compound	space group	case	experiment	theory	calculated E_g^dir [eV]
H3S2	P1	-	-	r2SCAN50	8.025
ZnMgTe2	P-4m2	-1.2% uniaxial strain along [001]	-	LDA	1.699
Na2CN2	C2/m	-	-	RS-DDH	6.039
Cd2MgS2Te	P3m1	at 1.5 GPa	-	HSE06	1.024
HGaO2	R-3m	on the lattice of HAlO2	HGaO2 (Pnma): band gap = 5.27 eV (film)	HLE17	5.674
LuNaSb2O6	R3	-	-	GAM	2.229
Ag2CaSrP2	P-3m1	-	-	r2SCAN0	1.853
Al2CuAsS2	I-4m2	-	-	PBEsol	0.842